In4P2AsSb in Pmm2, +2.25% uniaxial strain along [010] / PBE / volume: 29.9 Å³ per atom
BaBiFS<sub>2</sub> in #129 / rev-vdW-DF2 / volume: 25.4 Å³ per atom
O<sub>5</sub>Ta<sub>2</sub> in #65, uniaxial strain ε = +1.5% along [100] / PET-OMat-S (machine-learned potential) / energy relative to the unstrained cell: 2.396 meV/atom / uniaxial stress, positive in tension: 3.639 GPa
zincblende MgS / PBE / volume: 23.1 Å³ per atom [experiment: MgS (Fm-3m): volume 17.61 Å³/atom (diffraction)]
Na2SeO in P-6m2 / HSE06@PBE / calculated smallest direct gap: 1.333 eV
AlGe<sub>2</sub>S<sub>5</sub>Sb in #156 / MACE-MPA-0 (machine-learned potential) (remark: doubtful: it includes the strain energy of another functional's geometry) / energy of formation: -0.39 eV per atom
hexagonal titanium rhenium selenide TiReSe4 in P-6m2, no. 187 / PBE+D3(BJ) / density: 7.521 g/cm³ / mean distance to the nearest neighbour: 2.534 Å / lattice constant a: 3.394 Å / lattice constant c: 12.17 Å / mean distance from the Ti site to its 6 nearest neighbours: 2.545 Å
As<sub>4</sub>Nb<sub>5</sub> in #87 / AM05 / density of states within about 0.2 eV of the Fermi level: 0.392 states/eV per atom
ordered In<sub>0.2</sub>Ga<sub>0.8</sub>As in #119 / revPBE+D3(BJ) (remark: doubtful: the gap is so narrow that the bands may be inverted) / mean electron mass: 0.02 electron masses
FeSi-type RuSi in P213 / PBE0@PBE / calculated smallest direct gap: 1.284 eV [experiment: band gap 0.26 eV (electrical transport)]
Al<sub>2</sub>NbO<sub>8</sub>Ta in #8, biaxially strained by +3.6% in the (001) plane / PBEsol / longest distance from Ta to its first shell of neighbours: 2.210 Å / strain normal to the (001) plane: -1.882 %
Cd2Hg2S3Se in P3m1 / PBEsol / volume: 26.0 Å³ per atom
rutile HfO<sub>2</sub> in #136 / GW (G0W0 from PBE) / calculated band gap: 5.41 eV [experiment: HfO2 (monoclinic, P21/c): band gap 5.8 eV]
SnGeTe2 in R-3m / PBEsol (remark: doubtful: it includes the strain energy of another functional's geometry) / energy of formation: -0.21 eV per atom
NTi, uniaxial strain ε = +3% along [001] / revPBE / density of states within about 0.2 eV of the Fermi level: 0.419 states/eV per atom / mean Fermi velocity: 7.059 10⁵ m/s
AlMo<sub>6</sub>Pt in #200, uniaxial strain ε = -2% along [001] / PBEsol / energy relative to the unstrained cell: 9.210 meV/atom / uniaxial stress, positive in tension: -9.707 GPa
C<sub>2</sub>Ge<sub>2</sub>PbSi<sub>3</sub> in #8 / PBE / mean distance from the Pb site to its first shell of neighbours: 2.465 Å
BaGaGeH in #156 / r2SCAN / shear modulus (Hill average): 38.84 GPa / Young's modulus (Hill average): 92.19 GPa / elastic constant C11: 121.8 GPa / elastic constant C12: 23.79 GPa / elastic constant C13: 24.12 GPa
rhombohedral lanthanum orthochromite / PBE / volume: 11.9 Å³ per atom [experiment: volume 11.79 Å³/atom (diffraction)]
B<sub>2</sub>Fe<sub>5</sub>Ti<sub>3</sub> in #127 / PBE / volume: 10.8 Å³ per atom
ordered Ge<sub>1.5</sub>Si<sub>1.5</sub>C in #25, biaxially strained by +1.2% in the (001) plane / PBEsol / density of states within about 0.4 eV of the Fermi level: 0.154 states/eV per atom / mean in-plane stress, positive in tension: 2.209 GPa
ordered PtAs<sub>1.75</sub>Sb<sub>0.25</sub> in #146 / MACE-MPA-0 (machine-learned potential) (remark: without LO-TO splitting) / top optical phonon: 260 cm⁻¹
ordered Hf<sub>0.5</sub>Zr<sub>0.5</sub>Se<sub>2</sub> in #11, uniaxial strain ε = -3% along [100] / optB88-vdW / hole mass (harmonic mean over directions): 0.298 m_e
CdMn<sub>2</sub>O<sub>4</sub> in #70 / PBE / largest spin moment on one atom: 3.549 μB